When O2P (I41/amd, No. 141) is calculated with DFT-LDA, the V/N is 9.7 Å^3/atom.

When the manganese iridium rhodium sulfide Mn3IrRhS8 (Cm, No. 8) (at 4 gigapascals) is calculated with DFT (PBEsol), the V/N is 16.3 Å^3/atom.

When intermetallic NiCu5 (Cmmm, No. 65) (at 5 gigapascals) is calculated with vdW-DF2, the D(E) averaged from about 0.2 eV below to about 0.2 eV above EF is 0.374 states/eV per atom.

When rock-salt GaN (Fm-3m) is calculated with DFT (PBEsol), the ν (Hill average) is 0.226, the polycrystalline longitudinal sound velocity is 7.705 km/s, the aggregate shear-wave velocity VS is 4.582 km/s and the θD^el is 716.0 K. As measured, GaN (P63mc) has a Poisson's ratio of 0.23 (biaxial strain, survey of literature data, x-ray lattice strain), a longitudinal speed of sound of 7.8 km/s (from the single-crystal elastic constants), a transverse speed of sound of 4.444 km/s (single crystal, average of measured single-crystal elastic constants) and a Debye temperature of 653 K (single crystal, from elastic constants, average of measured single-crystal elastic constants).

When cubic Nb3Sn ((110) in-plane biaxial strain of -3%) is calculated with HSE12s, the calculated band gap is 0.00 eV. When unstrained Nb3Sn (A15, Pm-3n) is measured, the band gap is 0 eV (a metal, no gap).

We ran PBEsol+DMFT on Ni3Cu4 (R3m) and found that its largest lasting magnetic moment of any d shell in the paramagnetic regime is 0.296 Bohr magnetons, its maximum equal-time d-shell moment is 1.024 Bohr magnetons and its m*/m_band is 1.991.

When the potassium aluminum fluoride K3AlF6 (I4/m, No. 87) is calculated with DFT-LDA (remark: doubtful: it includes the strain energy of another functional's geometry), the formation energy from the elements is -3.36 eV/atom. As measured, K3AlF6 (I41/a) has a formation enthalpy of -3358.1 kJ/mol.

We ran DFT-LDA on the lead tin sulfide Pb2SnS3 (Amm2, No. 38) (uniaxial strain ε = -1.5% along [001]) and found that its calculated min. direct gap is 0.618 eV.